First-principles data

Compound & Space group & Case & Theory & Remark & Result & expt. \\
\hline
Sr3Lu4O9 & R3 & - & hybrid DFT (HSE06) & - & computed band gap 4.74 eV & - \\
Hf$_{3}$N$_{4}$ & R$\bar{3}$m & - & DFT (r2SCAN) & - & density 10.40 g/cm³; energy above competing phases 75 meV/atom & Hf3N4 (cubic (c-Hf3N4), I-43d): density = 13.06 g/cm³ \\
Li3W2N5 & Cmc21 & - & r2SCAN+rVV10 & - & energy of formation -0.75 eV per atom & - \\
BaYGe & I4/mmm & - & DFT (r2SCAN) & - & net moment 0.00 μB per atom & - \\
Bi$_{5}$Ir$_{3}$Mo$_{12}$O$_{48}$ & R3 & (10$\bar{1}$4) face & DFT (r2SCAN) & - & adsorption energy of H2O on a metal or metalloid ion -1.79 eV; adsorption energy of NH3 on a metal or metalloid ion -2.53 eV; adsorption energy of H2O on a metal or metalloid ion less that of NH3 0.74 eV & - \\
Al$_{4}$As$_{6}$O$_{21}$ & P$\bar{6}$2c & - & DFT (r2SCAN) & - & shear modulus 15 GPa; Young's modulus 41 GPa & - \\
Ca$_{9}$Fe$_{2}$N$_{8}$ & C2/m & - & DFT (r2SCAN) & - & largest atomic moment 1.60 μB; magnetisation 0.00 T; lead of parallel spins over the best other order -60 meV per magnetic atom & - \\
Ag$_{2}$MgI$_{4}$ & I$\bar{4}$ & - & hybrid DFT (HSE06) & - & computed least direct gap 3.48 eV & - \\
K$_{2}$(NO$_{2}$)(NO$_{3}$) & Pmn2$_{1}$ & - & DFT (r2SCAN) & - & volume 16.9 Å³ per atom & - \\
Ga$_{2}$Te$_{3}$ & P4$_{2}$/mnm & - & hybrid DFT (HSE06) & - & computed least direct gap 1.22 eV & - \\
CsRb$_{5}$BaBi$_{4}$Zr$_{4}$O$_{18}$ & P2/m & - & DFT (r2SCAN) & - & energy of formation -2.33 eV per atom & - \\
HfMnSi & Pnma & (101) face & DFT (r2SCAN) & on (101), N next to Hf and Mn, H to Mn & barrier to splitting adsorbed NH3 in r2SCAN 0.85 eV; transition-state energy for splitting NH3 in r2SCAN -0.58 eV & - \\
KCoO$_{2}$ & P6$_{3}$/mmc & - & r2SCAN+U & - & shear modulus 91 GPa; Young's modulus 227 GPa & - \\
TlInS2 & C2/c & carriers: holes & hybrid DFT (HSE06) & - & hole mass in HSE06, in the lightest direction 0.22 mₑ; hole mass in HSE06, in the heaviest direction 0.78 mₑ; assured density-of-states mass of the holes in HSE06 0.47 mₑ; complexity factor of the holes in HSE06 1.2; assured complexity factor of the holes in HSE06 1.2; least vertical distance from the holes' band to the next, near its edge, in HSE06 0.56 eV & - \\
Ti$_{6}$Al$_{2}$N & I4/mmm & neutral missing N atom (VN) & DFT (r2SCAN) & - & change of the net moment by a vacancy 1.64 μB & - \\
Heusler Ru$_{2}$HfSn & Fm$\bar{3}$m & - & r2SCANh & - & volume 16.3 Å³ per atom & - \\
Sc$_{5}$As$_{2}$ & Cmcm & - & DFT-PBEsol & - & net moment 0.00 μB per atom & - \\
KScTeSe & R3m & - & hybrid DFT (HSE06) & - & computed band gap 1.64 eV & - \\
FeOsO$_{4}$ & C2/m & - & DFT (r2SCAN) & - & volume 10.5 Å³ per atom & - \\
Zr$_{3}$B$_{4}$Bi$_{2}$ & P$\bar{6}$m2 & - & DFT (r2SCAN) & - & volume 16.7 Å³ per atom & - \\
PbBe$_{4}$HfO$_{7}$ & P6$_{3}$mc & - & DFT (r2SCAN) & - & density 7.24 g/cm³; cohesive energy 6.28 eV/atom & - \\
tetragonal V$_{2}$O(PO$_{4}$) & - & - & DFT (r2SCAN) & - & computed band gap 0.00 eV & V2O(PO4) (C2/c): band gap = 0.48 eV (thermal activation of resistivity) \\
Ni$_{6}$SiTe$_{2}$ & I4mm & - & r2SCAN+rVV10 & - & energy of formation -0.26 eV per atom & - \\
Ag$_{3}$CuAl$_{4}$Si$_{4}$S$_{16}$ & P$\bar{4}$ & - & hybrid DFT (HSE06) & - & computed band gap with spin-orbit coupling 3.87 eV; density 3.05 g/cm³; energy above competing phases 26 meV/atom & - \\
RbKGa$_{2}$O$_{4}$ & I$\bar{4}$ & - & hybrid DFT (HSE06) & - & energy of formation -1.88 eV per atom & - \\
InAlP2 & P-4m2 & (100) surface & HSE06, as a correction to r2SCAN+rVV10 & - & ionisation energy by HSE06 5.82 eV; electron affinity by HSE06 at the most stable face 3.56 eV & - \\
Sr$_{6}$Zn$_{3}$Ga$_{2}$Sn$_{2}$Se$_{16}$ & I2$_{1}$3 & - & hybrid DFT (HSE06) & - & computed least direct gap 2.69 eV & - \\
Zn3(BO3)2 & P-1 & - & r2SCAN+rVV10 & - & energy of formation -2.10 eV per atom & - \\
LiZnI$_{3}$ & P1 & Te-on-I substitution (TeI) & r2SCAN+rVV10, against HSE06's band edges & - & dopant acceptor level above the valence-band top 0.89 eV; defect's deepest level, from the nearer band edge 0.89 eV & - \\
RbTi$_{5}$O$_{4}$Te$_{2}$ & P4/mmm & - & DFT-PBEsol & - & volume 17.1 Å³ per atom & - \\
Pd$_{2}$Bi & P6$_{3}$/mmc & (0001) face & r2SCAN+rVV10 & - & surface energy 0.96 J/m² & - \\
CaNdNiTaO$_{6}$ & Pc & - & PBE0 & - & energy of formation -2.95 eV per atom & - \\